Calculated properties

HSE run on SnSi2 (I4_1/amd), biaxially strained by +0.8% in the (110) plane finished: theoretical electronic band gap = 0.60 eV
HSE run on WTiO4 (Imm2) finished: theoretical electronic band gap = 0.00 eV
HSE run on SrCaAu2P2 (Imm2) finished: theoretical electronic band gap = 0.00 eV
r2SCAN0 run on Ca4As2BrI (R-3m), [11-20]–[1-100] shear strain: +3% finished: theoretical electronic band gap = 3.03 eV
r²SCAN run on BiTaO4 (I41/a) finished: theoretical electronic band gap = 3.80 eV [experiment: BiTaO4 (P-1): band gap = 2.77 eV (powder, UV-visible diffuse reflectance)]
HSE run on In4AlP5 (R3m) finished: theoretical electronic band gap = 1.72 eV [experiment: Al0.2In0.8P (P63mc): band gap = 1.8 eV (nanostructure, 300 K, broad cathodoluminescence peak assigned to the shell)]
HSE run on TiZrAg (I4mm) finished: theoretical electronic band gap = 0.00 eV
GGA-PBEsol run on La2InFeO6 (R-3) (remark: not the ground state) finished: theoretical electronic band gap = 0.37 eV
rVV10 run on I4BrCl (C2) finished: theoretical electronic band gap = 0.96 eV
M06-SX run on ZnPtNi2N (P4/mmm) finished: theoretical electronic band gap = 0.00 eV
GGA-PBEsol run on BaFeRhP2 (I-4m2), uniaxial ε_[001] = +1%, ε_⊥ = 0 finished: theoretical electronic band gap = 0.00 eV
HSE run on WNbRuNi (P-1) finished: theoretical electronic band gap = 0.00 eV